DFT results

Ru2Ni (space group P-3m1, #164) by DFT (PBE) => lowest optical phonon at the zone centre (negative if imaginary) 102.3 cm⁻¹
CoNi3Ge2Si2 (space group Pm, #6), +1.5% equibiaxial strain in (001) by DFT (PBEsol) => lattice constant a 5.371 Å, lattice constant b 3.308 Å, lattice constant c 5.639 Å, density 7.234 g/cm³, mean distance to the nearest neighbour 2.298 Å, shortest distance from Co to its first shell of neighbours 2.239 Å
ZnPtP2 (space group R3m, #160) by PET-OMat-S (machine-learned potential) => shear modulus (Hill average) 9.54 GPa, Young's modulus (Hill average) 27.64 GPa, elastic constant C11 120.9 GPa, elastic constant C12 101.1 GPa, elastic constant C13 64.06 GPa, elastic constant C33 108.7 GPa
NbWMo2S8 (space group P3m1, #156), +0.75% equibiaxial strain in (0001) by PBE+D3(BJ) => lattice constant a 3.210 Å, lattice constant c 23.97 Å, density 5.629 g/cm³, mean distance to the nearest neighbour 2.422 Å, shortest distance from S to its first shell of neighbours 2.412 Å, longest distance from S to its first shell of neighbours 2.447 Å
GdLaSi4 (space group I-4m2, #119) by MACE-MPA-0 (machine-learned potential) => energy of formation -0.63 eV/atom
delta′-NbN (space group P63/mmc) by PET-MAD-S 1.6 (machine-learned potential) => volume 10.7 Å³/atom; vs experiment: volume 10.55 Å³/atom (diffraction)
cubic strontium zirconium trioxide (space group Pm-3m, #221), external pressure of 5 GPa by DFT-LDA => volume 13.4 Å³/atom; vs experiment: SrZrO3 (Pnma) at ambient pressure: volume 13.79 Å³/atom (diffraction)
Ni6GeSi (space group P4/mmm, #123), -2.4% equibiaxial strain in (001) by DFT (PBEsol) => strain normal to the (001) plane 2.487 %
Mo2SSe3 (space group P3m1, #156) by HSE06@PBE => computed band gap 1.12 eV
Cu4In3Sn (space group Pmm2, #25), under uniaxial strain of +1.2% in the [001] direction by r2SCAN meta-GGA => volume 17.7 Å³/atom
Sc2GeSiO7 (space group Cm, #8), at the lattice parameters of In2GeSiO7 by DFT (PBE) => mean electron mass 2.43 m_e
La2ScAl3O9 (space group Cmmm, #65) by DFT (PBEsol) => mean electron mass 0.87 m_e
HfWC2 (space group P4/mmm, #123) by MACE-MPA-0 (machine-learned potential) => bulk modulus 340 GPa
GeSi4C4Sn (space group R3m, #160) by revPBE+D3(BJ) => density of states within about 0.2 eV of the Fermi level 0.119 states/eV per atom
CuScF2Cl2 (space group P4mm, #99) by DFT-LDA => volume 15.0 Å³/atom
GeSiO4 (space group Cmmm, #65), under uniaxial strain of +1.5% in the [100] direction by DFT (PBE) => lattice constant a 6.218 Å, lattice constant b 6.214 Å, lattice constant c 2.786 Å, density 5.081 g/cm³, mean distance to the nearest neighbour 1.831 Å, shortest distance from O to its first shell of neighbours 1.802 Å